DFT results

Calculations on cubic TiTaFeCo(110) surface in F4̄3m (8.4 Å thick) with MACE-MPA-0 (machine-learned potential) yield a specific surface energy of 2.09 J/m^2.
With r2SCAN meta-GGA, we obtain for Hf2Nb2C3 in P-1 a mean atomic volume of 13.4 Å³/atom.
Calculations on a (001) thin film of ordered Sc₀.₆Ga₀.₄N (~8 Å slab cut parallel to the {110} planes of the cubic parent structure) with HSE06 hybrid DFT yield an electron affinity (EA) of 2.36 eV.
With DFT (PBEsol), we obtain for a neutral V vacancy in VNi2Al in P4/mmm (32-atom cell, from the pure elements) a ΔEf of 2.35 eV.
Calculations on monoclinic Ca₂Pd₂SnGe₃ in Cm with r2SCAN meta-GGA yield an enthalpy of formation of -0.63 eV per atom.
With DFT-LDA, we obtain for Br at the Te position (site 3 of 3) in trigonal TiPt₂Se₃Te₃ in P3m1 (site fraction 1/12) a D(E) averaged from about 0.4 eV below to about 0.4 eV above EF of 0.534 states/eV per atom, a spin polarisation in the vicinity of the Fermi level of 12.73 %, a net spin magnetisation per cell of 1.062 Bohr magnetons and a largest local magnetic moment (spin contribution) of 0.245 Bohr magnetons.
Calculations on a neutral C vacancy (site 3 of 3) in TiTaNb2C3 in R3m (28-atom cell) with HSE06 hybrid DFT yield a D(E) averaged from about 0.4 eV below to about 0.4 eV above EF of 0.247 states/eV per atom.
Calculations on TaS2 in Cmcm with DFT-LDA yield a D(E) averaged from about 0.4 eV below to about 0.4 eV above EF of 0.654 states/eV per atom.
Calculations on a neutral Fe vacancy in tetragonal FePt₂Ni in P4mm (pure-element reservoirs, 32-atom supercell) with DFT (PBEsol) yield a ΔEf of 1.93 eV.
With PET-OMAD-S (machine-learned potential), we obtain for Rb5H3Cl2 in C2/m a mean atomic volume of 29.8 Å³/atom.
With DFT (PBEsol), we obtain for orthorhombic Hf₂WTiO₈(010) surface in Immm (10.0 Å thick) a net spin moment of 0.15 Bohr magnetons per atom.
Calculations on monoclinic NiTi(001) surface in P2₁/m (13.9 Å thick) with rMS-RPBEl (remark: doubtful: it includes the strain energy of another functional's geometry) yield a specific surface energy of 1.81 J/m^2.
With MACE-MPA-0 (machine-learned potential), we obtain for corundum-type Mg4Ta2O9 in P-3c1 a mean atomic volume of 11.2 Å³/atom. Measurements on it find a volume of 10.82 Å³/atom (diffraction).
Calculations on trigonal Ti₃WAl₂C₂(112̄0) surface in P3m1 (6.0 Å thick) with r2SCAN meta-GGA yield a D(E) averaged from about 0.2 eV below to about 0.2 eV above EF of 0.561 states/eV per atom.
Calculations on GaAl2As3 in Cmc21 with HSE06 hybrid DFT yield a computed largest energy gap near the Fermi level of 1.971 eV and a computed ε(lowest unoccupied) − ε(highest occupied) of 1.971 eV.
With r2SCAN+SOC, we obtain for tetragonal La₂Pd₂In(100) surface in P4/mbm (3.9 Å thick) (remark: doubtful) a D(E) averaged from about 0.2 eV below to about 0.2 eV above EF of 0.819 states/eV per atom.
With MACE-MPA-0 (machine-learned potential), we obtain for a neutral Mg vacancy in orthorhombic MgScTiS₄ in Imma (pure-element reservoirs, 28-atom supercell) a ΔEf of 1.68 eV.
With r2SCAN meta-GGA, we obtain for MgPb2S2Se in P-3m1 an a-axis lattice constant of 4.067 Å and a lattice parameter c of 10.25 Å.
Calculations on the neutral He interstitial in tetragonal Pd₉Ag₂Sn in P4/mmm (supercell of 24 atoms) with r2SCAN+SOC yield a D(E) averaged from about 0.4 eV below to about 0.4 eV above EF of 0.770 states/eV per atom.
Calculations on orthorhombic Pt₈Cu₃AgGa₄ in Immm with DFT (PBEsol) yield an enthalpy of formation of -0.45 eV per atom.
With PBEsol+DMFT, we obtain for tetragonal Ti₂Co₂Ni₂GaAl in P4̄m2 a largest local d moment surviving at long times in the paramagnet of 0.435 Bohr magnetons and a largest instantaneous d-shell magnetic moment of 1.592 Bohr magnetons.
With rev-vdW-DF2, we obtain for Bi at the Pb position in hexagonal PbZnSe₂ in P6₃mc (site fraction 1/8) (remark: doubtful) a substitutional energy of 0.77 eV.
With DFT (PBEsol), we obtain for Al substituting for B in AlB2-type YB2 in P6/mmm (1 in 16) a D(E) averaged from about 0.4 eV below to about 0.4 eV above EF of 0.362 states/eV per atom.
Calculations on hexagonal Ti₄CuGaN₂(112̄0) surface in P6̄m2 (7.4 Å thick) with HSE06 hybrid DFT yield a computed bandgap of 0.00 eV.